First-principles data

Tl2Ga3P3S3 (Pm) / HSE06 / density ρ: 5.111 g/cm3 / average nearest-neighbor distance: 2.347 Å / unit-cell edge length a: 5.646 Å / length of lattice vector b: 3.931 Å / c-axis lattice parameter: 11.81 Å / β angle of the conventional unit cell: 90.55 °
Cd2ZnSeSTe (C2) / HSE06 / density ρ: 5.282 g/cm3 / average nearest-neighbor distance: 2.541 Å / unit-cell edge length a: 6.046 Å / length of lattice vector b: 18.19 Å / c-axis lattice parameter: 6.047 Å / β angle of the conventional unit cell: 90.64 °
AlAu$_2$Pt (I$\bar{4}$m2, tetragonal) / PBEsol / density ρ: 16.28 g/cm3 / average nearest-neighbor distance: 2.793 Å / unit-cell edge length a: 3.950 Å / c-axis lattice parameter: 8.052 Å / mean bond length between the Au site and its 12 nearest neighbours: 2.811 Å
CsSrBr3 (Pnma) / HSE06 / density ρ: 3.782 g/cm3 / average nearest-neighbor distance: 3.159 Å / unit-cell edge length a: 10.05 Å / length of lattice vector b: 4.674 Å / c-axis lattice parameter: 17.21 Å / mean bond length between the Sr site and its 6 nearest neighbours: 3.068 Å
chalcopyrite-type NaPN$_2$ / r2SCAN / density ρ: 3.171 g/cm3 / average nearest-neighbor distance: 1.829 Å / unit-cell edge length a: 4.959 Å / c-axis lattice parameter: 6.983 Å / mean bond length between the Na site and its 4 nearest neighbours: 2.396 Å; vs observed: a = 4.972, c = 6.976 Å (quoted from Landskron et al.)
GaAlN$_2$ (P4/mmm, tetragonal), 1/1 superlattice / r2SCAN / density ρ: 5.851 g/cm3 / average nearest-neighbor distance: 2.068 Å / unit-cell edge length a: 2.924 Å / c-axis lattice parameter: 4.140 Å / Al–neighbour distance averaged over the 6 closest atoms: 2.068 Å / Ga–neighbour distance averaged over the 6 closest atoms: 2.068 Å
Nb$_3$ZrC$_4$ (Pm$\bar{3}$m, cubic) / r2SCAN / density ρ: 7.449 g/cm3 / average nearest-neighbor distance: 2.267 Å / unit-cell edge length a: 4.534 Å / mean bond length between the Zr site and its 6 nearest neighbours: 2.267 Å
magnesium selenide (MgSe) (P4$_2$/mnm, tetragonal) / HSE06 / density ρ: 3.114 g/cm3 / average nearest-neighbor distance: 2.559 Å / unit-cell edge length a: 7.184 Å / c-axis lattice parameter: 4.267 Å / mean bond length between the Se site and its 4 nearest neighbours: 2.577 Å; vs observed: MgSe (phase not stated): density = 4.21 g/cm³
GeS2 (P42/nmc) / r2SCAN+D3(BJ) / density ρ: 3.423 g/cm3 / average nearest-neighbor distance: 2.233 Å / unit-cell edge length a: 3.472 Å / c-axis lattice parameter: 11.00 Å / closest interatomic contact involving germanium: 2.233 Å; vs observed: a = 3.469, c = 10.975 Å (powder, Rietveld refinement); GeS2 (orthorhombic, Fdd2): density = 2.94 g/cm³ (287 K)
In3Al3N5As (P3m1) / r2SCAN / density ρ: 5.332 g/cm3 / average nearest-neighbor distance: 2.023 Å / unit-cell edge length a: 3.233 Å / c-axis lattice parameter: 19.63 Å / mean bond length between the N site and its 4 nearest neighbours: 2.015 Å
Pt$_8$NiFe (P2/m, monoclinic) / PBEsol / density ρ: 19.36 g/cm3 / average nearest-neighbor distance: 2.639 Å / unit-cell edge length a: 4.727 Å / length of lattice vector b: 2.737 Å / c-axis lattice parameter: 11.21 Å / β angle of the conventional unit cell: 97.96 °
Sr$_2$STe (R$\bar{3}$m, rhombohedral) / r2SCAN / density ρ: 4.287 g/cm3 / average nearest-neighbor distance: 3.142 Å / unit-cell edge length a: 4.497 Å / c-axis lattice parameter: 22.22 Å / mean bond length between the Sr site and its 6 nearest neighbours: 3.192 Å
Ga$_6$AsP$_3$Sb$_2$ (P1, triclinic) / r2SCAN / density ρ: 4.939 g/cm3 / average nearest-neighbor distance: 2.415 Å / unit-cell edge length a: 6.990 Å / length of lattice vector b: 6.991 Å / c-axis lattice parameter: 6.993 Å / mean bond length between the Ga site and its 4 nearest neighbours: 2.476 Å
LiCd2GaTe4 (I-42m) / HSE06 / density ρ: 5.157 g/cm3 / average nearest-neighbor distance: 2.704 Å / unit-cell edge length a: 6.472 Å / c-axis lattice parameter: 12.48 Å / mean bond length between the Li site and its 4 nearest neighbours: 2.783 Å
Ag$_3$CuSi$_2$Se$_6$ (P1, triclinic) / HSE06 / density ρ: 5.292 g/cm3 / average nearest-neighbor distance: 2.367 Å / unit-cell edge length a: 6.606 Å / length of lattice vector b: 7.046 Å / c-axis lattice parameter: 7.067 Å / Cu–neighbour distance averaged over the 4 closest atoms: 2.468 Å
Ag$_2$MgSiS$_4$ (I$\bar{4}$2m, tetragonal) / r2SCAN / density ρ: 3.793 g/cm3 / average nearest-neighbor distance: 2.283 Å / unit-cell edge length a: 5.468 Å / c-axis lattice parameter: 11.61 Å / mean bond length between the Si site and its 4 nearest neighbours: 2.139 Å
Sn$_4$HgS$_5$ (R$\bar{3}$m, rhombohedral) / r2SCAN / density ρ: 5.836 g/cm3 / average nearest-neighbor distance: 2.865 Å / unit-cell edge length a: 4.089 Å / c-axis lattice parameter: 49.27 Å / mean bond length between the Hg site and its 6 nearest neighbours: 2.826 Å
CaSiTeO6 (P312) / r2SCAN / density ρ: 4.552 g/cm3 / average nearest-neighbor distance: 1.878 Å / unit-cell edge length a: 4.921 Å / c-axis lattice parameter: 5.075 Å / mean bond length between the Si site and its 6 nearest neighbours: 1.799 Å
GaInTe$_3$ (Cmc2$_1$, orthorhombic) / r2SCAN+D3(BJ) / density ρ: 5.848 g/cm3 / average nearest-neighbor distance: 2.674 Å / unit-cell edge length a: 4.233 Å / length of lattice vector b: 21.86 Å / c-axis lattice parameter: 6.962 Å / mean first-shell distance ⟨R⟩ for the Te site: 2.802 Å
PdNi2Ga (P4/mmm) / r2SCAN / density ρ: 9.864 g/cm3 / average nearest-neighbor distance: 2.580 Å / unit-cell edge length a: 3.649 Å / c-axis lattice parameter: 3.711 Å / mean bond length between the Pd site and its 12 nearest neighbours: 2.595 Å
ZrTiCl6 (Fm-3m) / r2SCAN (remark: not the ground state) / density ρ: 2.413 g/cm3 / average nearest-neighbor distance: 2.471 Å / unit-cell edge length a: 9.893 Å / Cl–neighbour distance averaged over the 2 closest atoms: 2.473 Å
ZnPtYLa (Amm2, orthorhombic) / r2SCAN / density ρ: 8.259 g/cm3 / average nearest-neighbor distance: 2.883 Å / unit-cell edge length a: 4.520 Å / length of lattice vector b: 4.023 Å / c-axis lattice parameter: 10.80 Å / mean bond length between the Zn site and its 9 nearest neighbours: 3.018 Å
Mg$_2$AgCa$_3$ (P4/mmm, tetragonal) / r2SCAN / density ρ: 2.635 g/cm3 / average nearest-neighbor distance: 3.316 Å / unit-cell edge length a: 3.820 Å / c-axis lattice parameter: 11.95 Å / mean bond length between the Mg site and its 14 nearest neighbours: 3.622 Å
Zn$_3$Mg$_2$Te$_5$ (I$\bar{4}$m2, tetragonal) / r2SCAN / density ρ: 4.788 g/cm3 / average nearest-neighbor distance: 2.688 Å / unit-cell edge length a: 4.408 Å / c-axis lattice parameter: 31.50 Å / mean bond length between the Te site and its 4 nearest neighbours: 2.710 Å